First-principles data

chalcopyrite copper gallium telluride by PBE+D3 => compression modulus 55 GPa; vs experiment: bulk modulus = 51.5 GPa (from speeds of sound)